With r2SCAN meta-GGA, we obtain for lanthanum bismuth iron oxide (LaBi$_{3}$Fe$_{4}$O$_{12}$) (space group Pm) a total magnetic moment per atom of 0.00 Bohr magnetons per atom.
Calculations on niobium phosphide (NbP) (space group I4$_{1}$md) with r2SCAN meta-GGA yield a polycrystalline shear modulus in the Voigt-Reuss-Hill approximation of 114.0 GPa, a Young's modulus (Voigt–Reuss–Hill average) of 285.4 GPa, an elastic modulus C$_{11}$ of 337.6 GPa, an elastic modulus C$_{12}$ of 146.6 GPa, an elastic modulus C$_{13}$ of 123.3 GPa and an elastic modulus C$_{33}$ of 278.3 GPa. In experiments on it, the C11 is 350 GPa (tetragonal non-centrosymmetric, single crystal, 77 K, ultrasound pulse-echo) and the C33 is 280 GPa (tetragonal, 1.8 K, ultrasound pulse-echo with density).
Calculations on A15 V$_{3}$Ga (space group Pm$\bar{3}$n) with DFT (PBE) (remark: doubtful) yield a total magnetic moment per atom of 0.17 Bohr magnetons per atom.
Calculations on CdMgZn2Se4 (space group P-42m) (+0.8% biaxial strain in the (110) plane) with DFT (PBE) (remark: doubtful) yield a direction-averaged optical dielectric constant of 6.705 and a n$_{∞}$ (orientational average) of 2.589.
Calculations on TiSi$_{3}$O$_{8}$ (space group Fmm2) (constrained to the GeSi$_{3}$O$_{8}$ lattice) with r2SCAN meta-GGA yield a mean nearest-neighbour distance of 1.604 Å and an average distance from the Ti site to its 4 nearest neighbors of 1.773 Å.
Calculations on wurtzite ZnO (space group P63mc) with DFT (PBEsol) (remark: without LO-TO splitting) yield an ω$_{max}$(Γ) of 531 cm-1. Measurements on it find a highest zone-centre phonon of 551.7 cm⁻¹ (single crystal, 10 K, inelastic neutron scattering).
Calculations on Sr2CdWO6 (space group Imm2) with DFT (PBEsol) yield a volume per atom of 13.9 Å^3/atom.
Calculations on cubic SrNbO$_{3}$ with DFT-LDA yield a longitudinal acoustic velocity (polycrystalline average) of 7.474 km/s, an aggregate shear-wave velocity V$_{S}$ of 4.022 km/s and a Debye temperature from elastic constants of 572.2 K.